Simulation summary

Ni4AuGa3 intermetallic (space group Cmmm); r2SCAN; mass per unit volume 10.66 g cm⁻³; energy relative to the most stable decomposition products 53 meV per atom; E_coh per atom 4.10 eV/atom; density of states at the Fermi level 0.55 per eV per atom
Rb2Na (space group P63/mmc), (21-30) surface; r2SCAN+rVV10; workfunction 2.08 eV
Mo7S13 (molybdenum sulfide) (space group Pmn21); r2SCAN+D4; net magnetization 0.00 Bohr magnetons per atom
KLi3TiO4 (potassium lithium titanium oxide) (space group I41/a); r2SCAN+rVV10; bulk elastic modulus 67 GPa
CoO2 (cobalt oxide) (space group I41/amd); r2SCAN+U; volume per atom 10.2 Å^3/atom [experiment: CoO2 (Cm): volume 10.12 Å³/atom (diffraction)]
Pt2CuAg intermetallic (space group R-3m); r2SCAN+rVV10; net magnetization 0.00 Bohr magnetons per atom
Ge3Mg8O16Si (space group P-4m2); r2SCAN; ΔHf -2.68 eV/atom
Hf2W3Al (space group R-3m), (20-25) surface; r2SCAN; surface energy per unit area 2.81 J/m2
B4GeO7 (space group Pmn21); HSE06; calculated direct gap Eg^dir 6.23 eV; calculated band gap including spin-orbit coupling 5.56 eV; mass per unit volume 3.82 g cm⁻³; energy relative to the most stable decomposition products 39 meV per atom
AuScS2 (gold scandium sulfide) (space group R-3m); r2SCAN; net magnetization 0.00 Bohr magnetons per atom
B5N3O3 (space group P-62m); r2SCAN; ΔHf -1.89 eV/atom
Ni3ZnGa2 intermetallic (space group P6/mmm), (20-21) face, non-spin-polarized; r2SCAN; workfunction 4.54 eV
Ta9Zn intermetallic (space group Cmmm); r2SCAN; net magnetization 0.00 Bohr magnetons per atom
B8O21Rb16 (space group P1); HSE06; net magnetization 0.00 Bohr magnetons per atom
SnV16S24 (tin vanadium sulfide) (space group P-1); a learned potential, on slabs that it relaxed and DFT didn't; ⟨γ⟩_Wulff (MLIP-relaxed slabs, not DFT-relaxed) 0.56 J/m2; relative area of the predominant {hkl} family on the equilibrium crystal shape (ECS), from MLIP-optimized slabs without DFT reoptimization 51 %; equilibrium morphology flatness from MLFF-optimised slabs without DFT re-optimisation 2.08; elongation of the equilibrium crystal shape from slabs relaxed with a machine-learned potential rather than DFT 1.52; equilibrium morphology sphericity (slabs optimised by ML potential, not by DFT) 0.75
Li7CuGa8S16 (space group P-4), (100) surface, another cut; r2SCAN+rVV10; surface energy per unit area 0.70 J/m2
ZnSi3C2N2 (space group P-4m2), (201) surface; r2SCAN (remark: may be polar); surface energy per unit area 2.89 J/m2
BaCa3Mg8N8 (barium calcium magnesium nitride) (space group P-3m1); an estimate of Ce³⁺'s light (PBEsol ΔSCF and a learned potential's force constants, scaled to measurement); predicted energy of the 5d–4f luminescence of Ce³⁺ 1.60 eV
Zn3WO6 (zinc tungsten oxide) (space group I-42m); r2SCAN+rVV10; net magnetization 0.00 Bohr magnetons per atom
CaSnF6 (space group R-3); r2SCAN; mass per unit volume 3.33 g cm⁻³; energy relative to the most stable decomposition products -90 meV per atom; E_coh per atom 4.62 eV/atom
ZnV7O17 (zinc vanadium oxide) (space group P-1); r2SCAN; largest atomic magnetic moment 0.66 μ_B; saturation magnetisation μ_0M_s 0.00 T; magnetic energy difference ΔE = E_other − EFM (lowest-energy other order) -1 meV per magnetic atom
orthorhombic BiSbSe3 (space group Pnma); r2SCAN+D4; G 14 GPa; Young modulus 37 GPa
Ti5Sn2N4 (titanium tin nitride) (space group P-6m2); r2SCAN; ΔHf -1.40 eV/atom
PmSmF6 (space group P321); r2SCAN; ΔHf -4.48 eV/atom